Simulation summary

Within AM05, zinc-blende CdS (F-43m) (-1% uniaxial strain along [111]) is found to have a volume of 25.2 A^3/atom. In experiments on unstrained CdS (F-43m), the volume is 24.81 Å³/atom (diffraction).
Within PBE, SnSi3Ge4 (I-42m) is found to have a density of 4.329 g/cm^3, an average nearest-neighbor distance of 2.459 Å, a unit-cell edge length a of 5.747 Å and a unit cell dimension c of 22.92 Å.
Within r²SCAN+rVV10, Ag3VO4 (C2/c) (-2.25% biaxial strain in the (001) plane) is found to have an average electron effective mass of 1.37 mₑ.
Within GW (G₀W₀@PBE), Ge2SSe (P21/m) (+1.5% uniaxial strain along [010], other dimensions held) is found to have a calculated bandgap energy of 1.39 eV. In experiments on unstrained Ge2SSe (alloy, Pnma), the band gap is 1.28 eV (optical absorption).
Within HSE06, cubic KCdF3 (Pm-3m) is found to have a calculated E_g (direct) of 7.073 eV.
TaVN2 (P-6m2) (P-6m2 order with 100% unlike pairs) was studied in PET-MAD-S 1.6 (machine-learned potential), where its volume equals 11.3 A^3/atom.
Within PBEsol, HfTi3Si4 (Pm) (+1.5% biaxial strain in the (001) plane) is found to have a N(E) within ~0.2 eV of E_F of 0.309 states/eV per atom.
GeSiO4 (Cc) was studied in revTPSS, where its average electron effective mass equals 0.55 mₑ.
Within PET-OMat-S (machine-learned potential), C3Si3N8 (Pm) is found to have an enthalpy of formation of -0.03 eV atom⁻¹.
Within PBE+D3(BJ), WMoS2Se2 (P3m1) (-1.2% biaxial strain in the (0001) plane) is found to have a lattice strain Δd/d_0 of the (0001) planes of 0.442 %.
Within LDA, Sn2ZrTiO6 (P4mm) (remark: doubtful) is found to have an average electron effective mass of 0.89 mₑ.
FePd (Pm-3m) was studied in PBEsol (remark: not the ground state), where its volume equals 13.5 A^3/atom.
Within PBE, NiSi (Cmmm) is found to have a N(E) within ~0.4 eV of E_F of 0.366 states/eV per atom.
Within LDA, MoAl (Cmmm) (+4.5% uniaxial strain along [100], other dimensions held) (remark: doubtful) is found to have an average v_F of 5.682 10⁵ m/s.
PdNi (Fd-3m) was studied in PBE, where its N(E) within ~0.4 eV of E_F equals 1.455 states/eV per atom, its spin polarisation in the vicinity of the Fermi level equals -63.80 % and its largest single-site spin moment (m_max) equals 0.815 Bohr magnetons.
beta-Si3N4 (P6_3/m) (started as P63/m) was studied in WC (remark: doubtful: it includes the strain energy of another functional's geometry), where its relative energy vs. the I-43d polymorph equals -84.25 meV/atom.